Calculated properties

With mBEEF, we obtain for MoAl4 in Cm an average DOS within approximately ±0.4 eV of the Fermi level of 0.335 states/eV per atom. Calculations on the BaGaSb3Sn (0 1 0) surface in P2_1/m (4.5 Å slab) with PBEsol yield a surface energy of 0.32 J/m^2. With PBEsol+DMFT, we obtain for a (100)-oriented film of FeGe2MnY (roughly 8 angstroms thick) a maximum PM-phase persistent d-shell moment of 3.102 Bohr magnetons and a largest instantaneous d-shell moment m_inst of 3.333 Bohr magnetons. With HSE12, we obtain for CGaMnMo in P-3m1 a net magnetic moment μ of 0.75 Bohr magnetons per atom. With PET-OMat-S (machine-learned potential), we obtain for Au5Ag4Zn4 in I4/m (remark: without LO-TO splitting) a top zone-centre optical mode of 161 cm-1. With HSE06, we obtain for ScZrIr2 in P4/mmm a V/N of 17.1 A^3/atom. Calculations on Cr substituting for P in Ag3PS4 in Pmn21 (1 in 4) with HSE06 yield a calculated largest eigenvalue gap in the neighborhood of the Fermi level of 1.210 eV, a calculated energy gap between occupied and unoccupied states of 0.371 eV, a total magnetic moment per cell of 1 Bohr magnetons and a highest spin moment of any atom of 1.884 Bohr magnetons. As measured, undoped Ag3PS4 (Pmn21) has a band gap of 2.43 eV (powder, diffuse reflectance). With r2SCAN, we obtain for a neutral Ge-on-W antisite (next to 3 Ge and 7 Si) in Ge2Si8VW4 in Fmm2 (45 atoms per supercell) an average DOS within approximately ±0.4 eV of the Fermi level of 0.191 states/eV per atom. With optB88-vdW, we obtain for the HfSn6V6 (10-11) surface in P6/mmm (12.4 Å slab) a calculated VBM–CBM gap of 0.00 eV. With PBEsol, we obtain for Ca4Bi2AsPO12 in Cm a V/N of 14.3 A^3/atom. Calculations on a C-for-N substitution (next to 3 Hf and 3 Sc) in HfN3Sc2 in P-3m1 (1 of 12 replaced) with SevenNet-l3i5 (machine-learned potential) yield a ΔE_sub of 1.99 eV. Calculations on a N-for-O substitution (next to 1 Ge and 2 Ti) in GeO4Ti in Pmmm (1 of 24 replaced) with PBEsol yield a calculated energy gap between occupied and unoccupied states of 0.516 eV. Calculations on a (100) film of Au4Cu5Zn (about 13 Å thick (on the ordered crystal's own axes), with Hg for the outermost Au) with PBEsol yield a workfunction of 4.41 eV. Calculations on Bi2SSeTe in C2/m with r2SCAN+D3(BJ) yield a mean Bi–neighbor distance (6 nearest neighbors) of 2.965 Å. Calculations on S substituting for As (8-fold site) in CsMg4As3 in P4/mmm (1 in 12) with HSE06 yield a calculated largest eigenvalue gap in the neighborhood of the Fermi level of 1.714 eV and a calculated energy gap between occupied and unoccupied states of 0.000 eV. Calculations on the Ta5W (1 0 1) surface in P4/mmm (12.4 Å slab) with r2SCAN yield an average DOS within approximately ±0.2 eV of the Fermi level of 1.044 states/eV per atom. With PBEsol, we obtain for OSrTeZn in Cmc2_1 an E_form of -1.60 eV per atom. With PBEsol, we obtain for a Cu-for-Al substitution in delafossite AgAlO2 in R-3m (1 of 7 replaced) a ΔE_sub of 6.71 eV. With r2SCAN, we obtain for a Mn-for-Si substitution in tetragonal S2Si (1 of 8 replaced) a total magnetic moment per cell of 3.001 Bohr magnetons and a highest spin moment of any atom of 3.208 Bohr magnetons. With LAK, we obtain for Na substituting for Sn in SnS2 in I41/amd (1 in 8) (remark: doubtful) a total magnetic moment per cell of 1 Bohr magnetons and a highest spin moment of any atom of 0.175 Bohr magnetons. With optB88-vdW, we obtain for a Bi-for-Sc substitution (next to 1 C, 1 N and 4 O) in CNO2Sc4 in I4/mmm (1 of 16 replaced) an average DOS within approximately ±0.4 eV of the Fermi level of 0.251 states/eV per atom. Calculations on a two-dimensional crystal of ordered InSe0.75S0.25 in Pm (thickness of 2 layers) with GW (G0W0@r2SCAN) yield a calculated smallest valence-to-conduction band gap at the same k-point of 2.456 eV. Calculations on the IrNiSn4 (1 0 1) surface in P4/mmm (7.2 Å slab) with vdW-DF-C09 yield a workfunction of 4.19 eV. Calculations on a Ni-for-Ge substitution (site 2 of 2) in Ge2Ta in P6_222 (doped with 16.7% nickel) with r2SCAN yield an a of 4.905 Å, a c of 6.802 Å, a mean dopant–neighbour distance over the 10 closest atoms of 2.744 Å and an atomic volume change ΔΩ/Ω_0 of -2.430 %.